Calculated properties

Fe3PdC [Pm-3m] / rSCAN / volume per atom 12 Å3/atom
La2YInN [P4/mmm] / r²SCAN / volume per atom 26 Å3/atom
Zr2GeTiO8 [I-4] / PET-MAD-S 1.6 (machine-learned potential) / volume per atom 11 Å3/atom
As2S3 [C2/m] / rev-vdW-DF2 / volume per atom 21 Å3/atom [observed: As2S3 (P21/c): volume = 23.38 Å³/atom (diffraction)]
ScNi4Sb [F-43m] / PBEsol / volume per atom 13 Å3/atom
InGaZnO4 [R3m], -1.5% uniaxial strain along [1-100] / PET-OMat-S (machine-learned potential) / volume per atom 12 Å3/atom
LaCoNiAs2 [I-4m2], -2% uniaxial strain along [001] / r²SCAN (remark: doubtful: it relaxed to a cell whose proportions differ from the given one's by over 8%) / volume per atom 18 Å3/atom
Mg2CuGaSe4 [I-42m], +1.6% uniaxial strain along [110] / r²SCAN / volume per atom 24 Å3/atom